Calculated properties

We ran SevenNet-l3i5 (machine-learned potential) on YZn2Ga2 (space group I4/mmm) and found that its E_f is -0.44 eV per atom. We ran DFT (PBEsol) on Ta4C3Si (space group Pmm2) (same cell size and shape as Mo4C3Si) and found that its electronic density of states near the Fermi level (within about 0.2 eV) is 0.627 states/eV per atom. We ran r2SCAN meta-GGA on BaPtN (space group P42/mmc) and found that its length of lattice vector a is 3.858 Å, its unit-cell parameter c is 8.470 Å, its ρ is 9.125 g/cm3 and its mean NN distance is 2.241 Å. We ran DFT (PBEsol) on Ba3OTe2 (space group P-3m1) and found that its average volume per atom is 33.3 Å³/atom. We ran r2SCAN meta-GGA on InSnSb2 (space group Cmmm) and found that its calculated VBM–CBM gap is 0.00 eV. We ran DFT-LDA on Rh2Co3Ni (space group C2/m) (-1% uniaxial strain parallel to [001]) and found that its total magnetic moment per atom is 1.04 μB per atom. When Zn2As2O7 (zinc pyroarsenate) (space group C2/m) (under 15 GPa) is calculated with PBEsol0, the frequency of the lowest Γ-point optical mode (negative values denote imaginary frequencies) is -123.5 1/cm. We ran MACE-MPA-0 (machine-learned potential) on CsLiSO4 (space group F-43m) and found that its longitudinal acoustic velocity (polycrystalline average) is 4.530 km/s, its speed of sound (shear waves, polycrystal) is 2.500 km/s and its Debye characteristic temperature from elastic data is 318.6 K. When Na2YScS4 (space group P2/m) is calculated with MACE-MPA-0 (machine-learned potential), the Debye characteristic temperature from elastic data is 361.1 K. When Zn2GeO4 (space group I-42d) (at 9 GPa) is calculated with r2SCAN+D3(BJ)-ATM, the calculated VBM–CBM gap is 2.71 eV. In the lab, Zn2GeO4 (R-3) at ambient pressure shows a band gap of 4.4 eV (powder, diffuse reflectance). We ran MACE-MPA-0 (machine-learned potential) on MgCdZn3Se5 (space group Imm2) (remark: without LO-TO splitting) and found that its maximum zone-center phonon frequency (no LO-TO splitting) is 306 1/cm. We ran PBEsol on HSE06 bands with spin–orbit coupling on Ga3AlN4 (space group P3m1) (ε_biax = -1.2% in the (0001) plane) and found that its electron mobility (directional average, 300 K) is 1280 cm²/(V s), its electron mobility (strain-plane average, 300 K) is 1293 cm²/(V s), its electron mobility μe normal to the strain plane at room temperature is 1254 cm²/(V s), its isotropically averaged hole mobility (T = 300 K) is 45.88 cm²/(V s), its average hole mobility in the strained plane at room temperature is 62.91 cm²/(V s) and its p-type carrier mobility at room temperature, perpendicular to the plane of applied strain is 11.83 cm²/(V s). In experiments on Al0.25Ga0.75N (alloy, amorphous), the electron mobility is 63.1 cm²/(V s) (film, 4.6e+10 carriers per cm³, Hall mobility, undoped, pulsed laser deposited). We ran SCAN+rVV10 on TaW5Ti2 (space group I4/mmm) and found that its electronic density of states near the Fermi level (within about 0.2 eV) is 1.010 states/eV per atom. We ran HSE06 hybrid DFT on Sr2As2O2S3 (space group C2/m) and found that its E_f is -1.50 eV per atom. When ZnAl2GeO6 (space group R3) (same cell size and shape as ZnAl2SnO6) is calculated with HSE06 hybrid DFT, the calculated minimum direct band gap is 4.985 eV. We ran SOGGA on rutile GeO2 (space group P42/mnm) (+3.6% shear strain between [001] and [100]) and found that its frequency of the lowest Γ-point optical mode (negative values denote imaginary frequencies) is 147.8 1/cm, its average electronic part of the relative permittivity is 4.390 and its directionally averaged long-wavelength refractive index is 2.095. When unstrained GeO2 (P42/mnm) is measured, the electronic permittivity is 4.1 (in the basal plane). When unstrained GeO2 (tetragonal, rutile, P42/mnm) is measured, the refractive index is 2.05.